First-principles data

With DFT (r2SCAN), we obtain for tetragonal VPd2Ag [P4/mmm, #123] a bulk modulus of 163 GPa.

Calculations on trigonal Li2TeO3 [P321, #150] with DFT-PBEsol yield a mean atomic volume of 13 A^3/atom. Experiment gives Li2TeO3 (C2/m) a volume of 27.53 Å³/atom (diffraction).

With MACE-MPA-0 (machine-learned potential), we obtain for Ga5N2P2As [Imm2] (remark: without LO-TO splitting) a highest-frequency Γ mode without LO–TO splitting of 412 cm^-1.

Calculations on Pb3ZnSe4 [P4/mmm] with PET-OMat-S (machine-learned potential) yield a bulk modulus of 45 GPa.

With SevenNet-0 (machine-learned potential), we obtain for monoclinic PbGeSTe [Cm, #8] (remark: doubtful: it relaxed to a cell whose proportions differ from the given one's by over 8%; without LO-TO splitting) a highest-frequency Γ mode without LO–TO splitting of 251 cm^-1.

With DFT (LDA), we obtain for Hf3Zr2S6Se4 [P3m1] (at 2 GPa) (remark: doubtful: the gap is so narrow that the bands may be crossed or inverted) a computed band-gap energy of 0.1 eV.

Calculations on hexagonal TiVGe [P-62m, #189] with mBEEF yield a total magnetic moment per atom of 0.5 μB/atom.

With PET-OMat-S (machine-learned potential), we obtain for ThNBr [P4/nmm] (-1% biaxial strain in the (001) plane) (remark: doubtful: it relaxed to a cell whose proportions differ from the given one's by over 8%) a mean atomic volume of 24 A^3/atom.